B3LYP predicts that YB6 [Pm-3m] has a Debye temperature TD of 712 K. Measurements on YB6 (Pm-3m) find a Debye temperature of 570 K (diffraction, x-ray). vdW-DF2 predicts that InVO4 [Cmcm] has an average volume per atom of 14.7 Å³ per atom. As measured, it has a volume of 13.53 Å³/atom (diffraction). r²SCAN+rVV10 gives Cs-I an average volume per atom of 117.1 Å³ per atom. Experiment gives it a volume of 110.45 Å³/atom (5 K, diffraction). r²SCANh gives alpha-Ta2C [P-3m1] a formation enthalpy of -0.75 eV per atom. When it is measured, the formation enthalpy is -210 kJ/mol (298.15 K). r²SCAN-L predicts that orthorhombic TiPd martensite has an average volume per atom of 15.7 Å³ per atom. As measured, TiPd (Pm-3m) has a volume of 16.08 Å³/atom (diffraction). r²SCANh predicts that Gd(NO3)(OH)2 [P2_1] has an average volume per atom of 10.0 Å³ per atom. Experiment gives Gd(NO3)(OH)2 (P21) a volume of 10.11 Å³/atom (296 K, diffraction). r²SCANh predicts that Cs2TeI6 [Fm-3m] has a calculated Eg of 2.00 eV. Experiment gives it an optical gap of 1.59 eV (UV-vis reflectance). RPBE predicts that zinc-blende GaAs [F-43m] has a shear modulus (isotropic average) of 39.0 GPa, a Young's modulus (isotropic average) of 94.8 GPa, a Poisson's ratio of a randomly oriented polycrystal of 0.214, an elastic stiffness c11 of 92.5 GPa, an elastic stiffness c12 of 36.5 GPa and an elastic stiffness c13 of 36.5 GPa. As measured, GaAs (F-43m) has a shear modulus of 46.6 GPa, a Young's modulus of 117 GPa, a Poisson's ratio of 0.24, a C11 of 119 GPa (zincblende, 300 K, recommended value) and a C12 of 53.7 GPa (cubic, single crystal). LAK gives chalcopyrite CdGeAs2 [I-42d] an incompressibility of 55 GPa. In the lab, it shows a bulk modulus of 69.7 GPa. r²SCAN+D4 gives magnesiochromite (MgCr2O4) a formation enthalpy of -2.69 eV per atom. Measurements on MgCr2O4 (Fd-3m) find a formation enthalpy of -426.3 kcal/mol (298 K). r2SCAN meta-GGA gives sillenite Bi12TiO20 an incompressibility of 61 GPa. revPBE+D3 gives EuAuSb [P6_3/mmc] a longitudinal sound velocity of 3.14 km/s, a transverse elastic wave velocity of 1.78 km/s and a Debye temperature TD of 199 K. r2SCAN meta-GGA predicts that monoclinic KYbW2O8 has a binding energy per atom relative to free atoms of 6.14 eV per atom. rVV10 predicts that PbFeO(BO3) [Pnma] (remark: in its own antiferromagnetic order) has a magnetization M of 0.00 Bohr magnetons per atom. r²SCANh predicts that MgS [F-43m] has a calculated Eg of 4.73 eV. r2SCAN meta-GGA predicts that Tl3VS4 [I-43m] has a formation enthalpy of -0.74 eV per atom.